DFT results

Within HSE06, Sr_K (site 2 of 2) in K2NaSbCl6 (R3) (1-in-8 replacement) (remark: doubtful: a missing or small moment may come from starting with too little spin, or none) is found to have a calculated widest gap near the Fermi level of 4.008 eV and a calculated gap between filled and empty levels of 0.000 eV.
Al_Hg in CdHgSTe (I212121) (1-in-8 replacement) was studied in HSE06, where its calculated widest gap near the Fermi level equals 0.649 eV and its calculated gap between filled and empty levels equals 0.000 eV.
Within B3LYP, Ga2BP3 (Cm) is found to have a calculated widest gap near the Fermi level of 2.030 eV and a calculated gap between filled and empty levels of 2.030 eV.
A neutral O interstitial in RbLiTe (P4/nmm) (48-atom cell) was studied in HISS, where its calculated widest gap near the Fermi level equals 3.221 eV and its calculated gap between filled and empty levels equals 3.221 eV.
Within HSE06, RbFeS2O8 (P-3) (remark: not the ground state) is found to have a calculated widest gap near the Fermi level of 3.710 eV, a calculated gap between filled and empty levels of 3.710 eV and a largest spin moment on one atom of 4.248 μB.
YSc2In3N6 (Pmmm) was studied in revPBE0, where its calculated widest gap near the Fermi level equals 1.808 eV and its calculated gap between filled and empty levels equals 1.808 eV.
Within HSE06, Cs3AgF4 (Immm) is found to have a calculated widest gap near the Fermi level of 4.070 eV and a calculated gap between filled and empty levels of 4.070 eV.
In substituting for Zn in Cu2ZnSiSe2Te2 (C2) (16.7% In) was studied in HSE06, where its calculated widest gap near the Fermi level equals 0.972 eV and its calculated gap between filled and empty levels equals 0.000 eV.
Within HSE06, Ge_Sb (site 3 of 4) in Na3InSb2 (P21/c) (1-in-16 replacement) (remark: doubtful) is found to have a calculated widest gap near the Fermi level of 0.309 eV, a net spin moment of the cell of 1 μB and a largest spin moment on one atom of 0.324 μB.
Within HSE06, Bi_Pb (next to 6 S) in MgPb3S2Se2 (R3m) (1-in-12 replacement) is found to have a calculated widest gap near the Fermi level of 0.592 eV and a calculated gap between filled and empty levels of 0.000 eV.
Within HSE06, Bi_Nb in orthorhombic KNbO3 (1-in-6 replacement) is found to have a calculated widest gap near the Fermi level of 2.790 eV and a calculated gap between filled and empty levels of 2.790 eV.
When PuAl2 (Fd-3m) is measured, the band gap is 0 eV (MgCu2 type, metallic, no gap). PuAl2 (Fd-3m) was studied in B3PW91 (remark: doubtful), where its calculated widest gap near the Fermi level equals 0.608 eV and its calculated gap between filled and empty levels equals 0.608 eV.
Within HSE06, Vac_Cd^0 (site 2 of 6) in Cd6SSeTe4 (Cm) (calculated in a cell of 24 atoms) is found to have a calculated widest gap near the Fermi level of 1.279 eV and a calculated gap between filled and empty levels of 0.000 eV.
Within B3PW91, Cd_Tl (site 1 of 2) in KNaTl2Br4 (P2/m) (1-in-8 replacement) (remark: doubtful) is found to have a calculated widest gap near the Fermi level of 1.692 eV.
Within r2SCAN, Zr2Pd2InSb (I-42d) is found to have a calculated widest gap near the Fermi level of 0.560 eV and a calculated gap between filled and empty levels of 0.560 eV.
Experimentally, AgCNS (C2/c) has a band gap of 3.4 eV (powder, nanostructure, diffuse reflectance). AgCNS (Pnnm) was studied in DD-PBE0, where its calculated widest gap near the Fermi level equals 4.511 eV and its calculated gap between filled and empty levels equals 4.511 eV.
Hf3GeO8 (I-42m) was studied in HSE06, where its calculated widest gap near the Fermi level equals 6.367 eV and its calculated gap between filled and empty levels equals 6.367 eV.
Se_O (site 1 of 14) in La2Si2O7 (P1) (1-in-28 replacement) was studied in r²SCAN+rVV10, where its calculated widest gap near the Fermi level equals 4.103 eV and its calculated gap between filled and empty levels equals 4.103 eV.
Co substituting for Ca in CaV2O5 (P21/m) (1 in 4) was studied in DD-r²SCANH, where its calculated widest gap near the Fermi level equals 2.789 eV, its calculated gap between filled and empty levels equals 2.789 eV, its net spin moment of the cell equals 3 μB and its largest spin moment on one atom equals 2.678 μB.
Cl_Se (site 2 of 2) in Se2S (P21) (1-in-24 replacement) was studied in evGW0@r²SCAN, where its calculated widest gap near the Fermi level equals 1.342 eV and its calculated gap between filled and empty levels equals 1.267 eV.
Within HSE06, As_Se (site 2 of 2) in a sheet of ordered PtS0.5Se1.5 (1-in-12 replacement) is found to have a calculated widest gap near the Fermi level of 1.561 eV and a calculated gap between filled and empty levels of 0.000 eV.
Within r2SCAN, a neutral Sn vacancy (site 1 of 3) in Sn4Ge4SSe7 (Pm) (32-atom cell) is found to have a calculated widest gap near the Fermi level of 0.825 eV and a calculated gap between filled and empty levels of 0.000 eV.
Within PBEsol, ScAl2B3N6 (Cm) is found to have a calculated widest gap near the Fermi level of 2.888 eV and a calculated gap between filled and empty levels of 2.888 eV.
Within DD-RSH-CAM, ordered Ge0.125Si0.875 (P-4m2) is found to have a calculated widest gap near the Fermi level of 1.050 eV and a calculated gap between filled and empty levels of 1.050 eV.
Within HSE06, ScSH (P-6m2) is found to have a calculated widest gap near the Fermi level of 1.731 eV and a calculated gap between filled and empty levels of 1.731 eV.
Cs_K in K2HfH6 (P-62m) (1-in-12 replacement) was studied in DD-r²SCANH, where its calculated widest gap near the Fermi level equals 6.044 eV and its calculated gap between filled and empty levels equals 6.044 eV.
Te substituting for Se (site 3 of 3) in Sr4SSe3 (P2/c) (1 in 12) was studied in DD-r²SCANH, where its calculated widest gap near the Fermi level equals 3.807 eV and its calculated gap between filled and empty levels equals 3.807 eV.
Within OFR2, BiAs3Se6 (P21/m) is found to have a calculated widest gap near the Fermi level of 0.553 eV and a calculated gap between filled and empty levels of 0.553 eV.
Cd substituting for Bi in Bi2Pt2O7 (Fd-3m) (1 in 8) was studied in HSE06, where its calculated widest gap near the Fermi level equals 1.942 eV and its calculated gap between filled and empty levels equals 0.000 eV.
W2Mo2Se3Te5 (P3m1) was studied in PBE0@PBE, where its calculated widest gap near the Fermi level equals 1.743 eV and its calculated gap between filled and empty levels equals 1.743 eV.
Measurements on undoped Ga2S3 (Cc) find a band gap of 2.8 eV. In_Ga (site 2 of 2) in hexagonal Ga2S3 (1-in-12 replacement) was studied in PBEsol, where its calculated widest gap near the Fermi level equals 1.619 eV and its calculated gap between filled and empty levels equals 1.619 eV.
Within HSEsol, Ge_As in a sheet of AsP (x_Ge = 6.25%) (remark: doubtful) is found to have a calculated widest gap near the Fermi level of 1.212 eV.